Compound; Symmetry; Theory; Cell volume per atom [Å³ per atom]; measured
orthorhombic Ru3TaSc2; Cmmm, no. 65; r2SCAN; 16.1; -
hexagonal AlYCO; P63mc, no. 186; r2SCAN; 13.4; -
orthorhombic HfSc4Y; Amm2, no. 38; r2SCAN; 25.6; -
orthorhombic SrV2O9P2; Pnma, no. 62; r2SCAN+U; 12.6; volume = 12.43 Å³/atom (diffraction)
ScZrNi; Cm; r2SCAN; 19.0; -
orthorhombic CoScB4; Pbam, no. 55; r2SCAN; 8.6; -
monoclinic Bi3La8As3; C2, no. 5; r2SCAN+rVV10; 30.8; -
La8Zn2Al; C2/m; r2SCAN; 31.1; -
tetragonal CuZrGe; P4/nmm, no. 129; r2SCAN; 16.3; -
Ag2MnV2Te6; C2/m; r2SCAN+rVV10; 25.6; -
trigonal Ti8C3Sb2N3; P-3m1, no. 164; r2SCAN; 12.2; -
Sc2Co5SiB2; P4/mbm; r2SCAN; 10.8; -
trigonal MgCeNaBr6; P-31c, no. 163; r2SCAN+U; 32.1; -
monoclinic Zn11IrMg17; Cm, no. 8; r2SCAN; 17.9; -
triclinic C15H15NO2; P-1, no. 2; r2SCAN+rVV10; 8.5; -
hexagonal Ga3RuHf2; P63/mmc, no. 194; r2SCAN; 16.3; -
orthorhombic Al4Au5Ag; Immm, no. 71; r2SCAN; 17.6; -
cubic Ga2Cu3CaSb2O12; Pn-3, no. 201; r2SCAN+U; 10.4; -
YIn3Np2Te6; C2/m; r2SCAN+rVV10; 34.3; -
rhombohedral Sn2Pd4YLa; R-3m, no. 166; r2SCAN; 21.0; -
hexagonal Na8GeO6; P63cm, no. 185; r2SCAN; 14.2; -
monoclinic PaTlCs2Br8; P2/m, no. 10; r2SCAN+rVV10; 43.3; -
ScPuO3; Pnma; r2SCAN; 12.9; -
K3CeBi2Se6; C2/m; r2SCAN+rVV10; 30.4; -
orthorhombic Ge3AsTe4; Imm2, no. 44; r2SCAN+rVV10; 26.1; -
monoclinic MoTaTi; Cm, no. 8; r2SCAN; 16.7; -
MgO6H12I8; P-1; r2SCAN+rVV10; 19.1; -
MgAuAl; P-62m; r2SCAN; 18.0; -
MnRh14Ir; P4/mmm; r2SCAN; 13.8; -
cubic In2Sr6O; Fm-3m, no. 225; r2SCAN; 33.6; -
orthorhombic GaPt2; Pmma, no. 51; r2SCAN; 14.9; volume = 14.67 Å³/atom (diffraction)
RhPd5Au6; Immm; r2SCAN; 16.1; -